Simulation summary

formula & symmetry & system & theory & remark & result & measured \\
\hline
BeCd3Zn6S10 & Pm & - & HSE & - & calculated lowest direct bandgap 2.727 eV & - \\
tetragonal Mg$_{4}$Ag$_{3}$ & I4/mmm, tetragonal & - & PET-OMAD-S (machine-learned potential) & - & lowest optical-branch frequency at the BZ center (negative for an imaginary mode) 67.85 cm^-1 & - \\
tetragonal NaCu$_{2}$VS$_{4}$ & P$\bar{4}$2m, tetragonal & - & r²SCAN & - & electron band mass 2.93 m_e & - \\
hexagonal PdPtFe$_{6}$ & P$\bar{6}$m2, hexagonal & - & MACE-MPA-0 (machine-learned potential) & - & lowest optical-branch frequency at the BZ center (negative for an imaginary mode) 74.66 cm^-1 & - \\
tetragonal V$_{4}$W$_{3}$ & I4/mmm, tetragonal & [110]–[001] shear strain: +2.4% & r²SCAN & - & DOS near E$_{F}$ (about ±0.2 eV) 0.985 states/eV per atom; strain energy -0.064 meV per atom; shearing stress 0.360 GPa & - \\
orthorhombic Ta$_{6}$MoW$_{4}$Fe & Imm2, orthorhombic & - & HSE & - & DOS near E$_{F}$ (about ±0.4 eV) 0.516 states/eV per atom & - \\
cubic Sn$_{3}$PbTe$_{4}$ & Pm$\bar{3}$m, cubic & - & PET-OMat-S (machine-learned potential) & - & atomic volume 34 Å³/atom & - \\
monoclinic ordered HgS$_{0.6}$Se$_{0.4}$ & Cm, monoclinic & ε_[010] = +0.8%, uniaxial & GGA-PBEsol & - & strain energy 0.218 meV per atom; σ (uniaxial, tension positive) 0.341 GPa & - \\
CaZnC2O6 & R-3 & - & MACE-MPA-0 (machine-learned potential) & - & atomic volume 11 Å³/atom & - \\
trigonal InYAl$_{2}$N$_{4}$ & P3m1, trigonal & (0001) biaxial strain, ε = -1.5% & M06-2X & - & calculated lowest direct bandgap 5.191 eV & - \\
tetragonal CsAgF$_{4}$ & P4/mmm, tetragonal & - & r²SCAN & - & formation enthalpy -1.9 eV atom⁻¹ & - \\
tetragonal PbZn$_{4}$Te$_{5}$ & I4/mmm, tetragonal & - & HSE & doubtful: it includes the strain energy of another functional's geometry & formation enthalpy -0.2 eV atom⁻¹ & - \\
monoclinic FeCo$_{6}$Ga$_{3}$ & P2$_{1}$/m, monoclinic & - & GGA-PBEsol & - & polycrystalline longitudinal sound velocity 5.772 km s⁻¹; transverse elastic wave velocity in the polycrystal 2.896 km s⁻¹; elastic-constant Debye temperature T$_{D}$ 431.9 K & - \\
orthorhombic BeZnSi$_{2}$P$_{4}$ & Aem2, orthorhombic & - & GGA-PBEsol & - & formation enthalpy -0.3 eV atom⁻¹ & - \\
trigonal LaNiO$_{6}$Cl & P312, trigonal & - & HISS & not the ground state & electron band mass 0.85 m_e & - \\
Cd2HgSnTe4 & P1, No. 1 & - & HSE & - & theoretical density 6.408 g/cc; ⟨d$_{NN}$⟩ 2.848 Å; unit cell dimension a 4.546 Å; unit cell dimension b 7.652 Å; lattice parameter c 7.889 Å; average Sn-site bond length (4 nearest neighbors) 3.069 Å & - \\
B3 BeSe & - & (111) biaxial strain, ε = -3% & WC & - & electron band mass 0.33 m_e & - \\
rhombohedral FeCo$_{5}$Pd & R3m, rhombohedral & ε_[11$\bar{2}$0] = -2.4%, uniaxial & GGA-PBEsol & - & unit cell dimension a 2.533 Å; lattice parameter c 42.92 Å; theoretical density 9.713 g/cc; ⟨d$_{NN}$⟩ 2.438 Å; shortest bond length from Co to its first coordination sphere 2.420 Å; distance from cobalt to the furthest atom in its first coordination sphere 2.641 Å & - \\
tetragonal ordered Zn$_{0.2}$Cd$_{0.8}$Se & I$\bar{4}$, tetragonal & - & evGW0@r2SCAN & - & calculated lowest direct bandgap 1.734 eV & - \\
CsIrF6 & R-3m & +0.75% uniaxial strain along [0001] & vdW-DF-C09 & doubtful: the average over energy may be far from the value at the Fermi level itself, and can even change the other way & DOS near E$_{F}$ (about ±0.2 eV) 0.966 states/eV per atom & - \\
HgBiP & R3m & - & GGA-PBEsol & - & G$_{H}$ 10.84 GPa; modulus of elasticity (Hill average) 28.69 GPa; second-order elastic constant C$_{11}$ 54.29 GPa; second-order elastic constant C$_{12}$ 25.96 GPa; second-order elastic constant C$_{13}$ 16.22 GPa; second-order elastic constant C$_{33}$ 31.20 GPa & - \\
tetragonal SrZrO$_{3}$ & I4/mcm, tetragonal & at a pressure of 3 GPa & HSE & - & atomic volume 14 Å³/atom & SrZrO3 (Pnma) at ambient pressure: volume = 13.79 Å³/atom (diffraction) \\
monoclinic LiBi$_{2}$NbO$_{6}$ & P2$_{1}$/c, monoclinic & - & GGA-PBEsol & doubtful & hole conductivity effective mass (directional harmonic mean) 0.985 m_e & - \\
tetragonal Sn$_{3}$CGe$_{2}$ & P$\bar{4}$m2, tetragonal & ε_[001] = +0.75%, uniaxial & TASK & - & DOS near E$_{F}$ (about ±0.4 eV) 0.091 states/eV per atom & - \\
orthorhombic Ga$_{3}$AlPBi$_{3}$ & Pmm2, orthorhombic & - & PET-MAD-S 1.6 (machine-learned potential) & - & G$_{H}$ 29.11 GPa; modulus of elasticity (Hill average) 72.92 GPa; ν$_{H}$ 0.253; polycrystalline longitudinal sound velocity 3.694 km s⁻¹; transverse elastic wave velocity in the polycrystal 2.126 km s⁻¹; elastic-constant Debye temperature T$_{D}$ 229.3 K & - \\
monoclinic In$_{3}$Ga$_{4}$P$_{6}$As & Cm, monoclinic & - & PET-MAD-S 1.6 (machine-learned potential) & without LO-TO splitting & maximum zone-center phonon frequency (no LO-TO splitting) 363 cm^-1 & - \\
UNiSn5 & P4/mmm & - & HSE & - & net magnetization 0.4 μB per atom & - \\
tetragonal AcInOSe$_{2}$ & P4/nmm, tetragonal & - & r²SCAN & - & electron band mass 1.34 m_e & - \\
orthorhombic ordered In$_{0.5}$Ga$_{0.5}$P$_{0.5}$Sb$_{0.5}$ & Pmmm, orthorhombic & in the InGaAsSb lattice & HSE & - & calculated VBM–CBM gap 0.0 eV & - \\
hexagonal MoPt$_{2}$ & P6/mmm, hexagonal & - & rMGGAC & - & DOS near E$_{F}$ (about ±0.2 eV) 0.701 states/eV per atom; mean Fermi speed 5.469 10⁵ m/s & - \\
trigonal Hg$_{3}$Zn$_{3}$Se$_{4}$Te$_{2}$ & P3m1, trigonal & (0001) biaxial strain, ε = +2% & DFT-LDA & - & calculated VBM–CBM gap 0.0 eV & - \\
Ba2ScBiSn2O9 & Cmmm & on the lattice of Ba2ScBiPb2O9 & r²SCAN & - & lowest photon energy hν with α ≥ 10 μm⁻¹ 2.920 eV; optical reflectivity at a wavelength of 589 nm 18.80 %; n(589 nm) 2.531; Im(ñ) at 589 nm 0.000; n(193 nm) 1.988; Im(ñ) at 193 nm 1.125 & - \\